DFT results

Within HSE06, Hg1 O6 Sr2 W1 [#87] is found to have a calculated band gap of 3.29 eV.
Within r²SCAN+rVV10, C1 F1 Y1 [#12] is found to have a calculated band gap of 0.00 eV.
Ag3 Cs3 Sb2 [#166] was studied in HSE06, where its calculated band gap equals 1.90 eV.
Within HSE06, PaNSe [P4/nmm] is found to have a calculated band gap of 0.39 eV.
WOs2Rh2 [Cmcm] was studied in r²SCAN, where its calculated band gap equals 0.00 eV.
Within PBE, Ag2 Mn1 O6 Te1 [#14] is found to have a calculated band gap of 0.08 eV.
Within r²SCAN, Ni1 S2 Ta1 [#186] (ISPIN = 1) is found to have a calculated band gap of 0.00 eV.
Within GW (G₀W₀@r²SCAN), NaPF6 [R-3] (start: r²SCAN) is found to have a calculated band gap of 13.65 eV.
Cl2 Ge1 I1 [#12] was studied in rev-vdW-DF2, where its calculated band gap equals 1.99 eV.
Gd1 I6 Rb3 [#146] was studied in PBE, where its calculated band gap equals 1.66 eV.
Within HSE06, ordered Mg0.25Cd0.75S [#31] is found to have a calculated band gap of 2.74 eV.
Within PBE, hollandite TiO2 is found to have a calculated band gap of 2.66 eV. In the lab, TiO2 (anatase, I41/amd) shows a band gap of 3.2 eV.
O1 Sn1 [#31] was studied in HSE06, where its calculated band gap equals 2.08 eV. When O1 Sn1 (P4/nmm) is measured, the band gap is 0.7 eV (indirect, optical absorption).
Al1 C1 Fe1 Ti1 [#129] was studied in HSE06, where its calculated band gap equals 0.00 eV.
Be3BN3 [P63/mmc] was studied in PBE, where its calculated band gap equals 2.66 eV.
Cs1 Mn2 P2 [#139] was studied in r²SCAN+rVV10, where its calculated band gap equals 0.00 eV.
Ca2H3Br [P-3m1] was studied in r²SCANh, where its calculated band gap equals 2.70 eV.
Within HSE06, KInCr2O8 [R-3] is found to have a calculated band gap of 4.06 eV.
Fe1 Ga4 N5 [#5] was studied in r²SCAN, where its calculated band gap equals 2.01 eV.
Ba1 F5 I1 Sn2 [#51] was studied in r²SCAN+rVV10, where its calculated band gap equals 2.84 eV.
Mg3MnS4 [Pm-3m] was studied in r²SCAN, where its calculated band gap equals 2.84 eV.
Cl12 Li2 Mn3 V2 [#149] was studied in PBE, where its calculated band gap equals 0.58 eV.
Within r²SCAN+rVV10, F1 H3 O1 [#62] is found to have a calculated band gap of 7.62 eV.
half-Heusler HfRhBi was studied in HSE06, where its calculated band gap equals 0.81 eV.